| Compound | Space group | Case | experiment | Functional | Result |
|---|---|---|---|---|---|
| Nb4CuTe8 | F-43m | on the lattice of V4CuTe8 | - | HSE | calculated band gap 0.00 eV |
| In3Se3S | R-3m | - | - | TM | volume 26.3 Å³/atom |
| CoPdZrSi2 | F222 | F222 order | - | HSE | calculated band gap 0.00 eV |
| Rh₂SrS₆ | P-31m | - | - | GGA-PBEsol | density of states within about 0.2 eV of the Fermi level 0.425 states/eV per atom |
| 2H-TaLiS₂ | P6₃/mmc | - | - | GGA-PBEsol | formation energy -1.37 eV/atom |
| AgGaSe2 | P-4m2 | - | - | PET-OMat-S (machine-learned potential) | energy relative to the I-42d order 28.12 meV/atom |
| VMnIrNi | Pmmm | - | - | PET-OMat-S (machine-learned potential) | volume 12.5 Å³/atom |
| RhCa₂ | I4/mmm | - | - | GGA-PBEsol | density of states within about 0.2 eV of the Fermi level 0.544 states/eV per atom; shear modulus (Hill average) 16.63 GPa; Young's modulus (Hill average) 42.65 GPa; energy relative to the Fm-3m structure -88.64 meV/atom; Poisson's ratio (Hill average) 0.282; longitudinal speed of sound in a polycrystal 3.747 km/s |
| tetradymite (Bi₂STe₂) | - | - | band gap = 0.22 eV (polycrystal, from the Seebeck coefficient against temperature) | HSE | calculated band gap 0.75 eV |
| CrInAl2 | I4/mmm | - | - | BEEF-vdW | density of states within about 0.4 eV of the Fermi level 0.378 states/eV per atom; largest spin moment on one atom 2.647 μB |
| In₂Hf₂C | R-3m | biaxial ε∥ = -1.5%, (0001) plane | - | r²SCAN | calculated band gap 0.00 eV |
| AlHgZr₂ | P4/mmm | - | - | SOGGA | formation energy -0.42 eV/atom |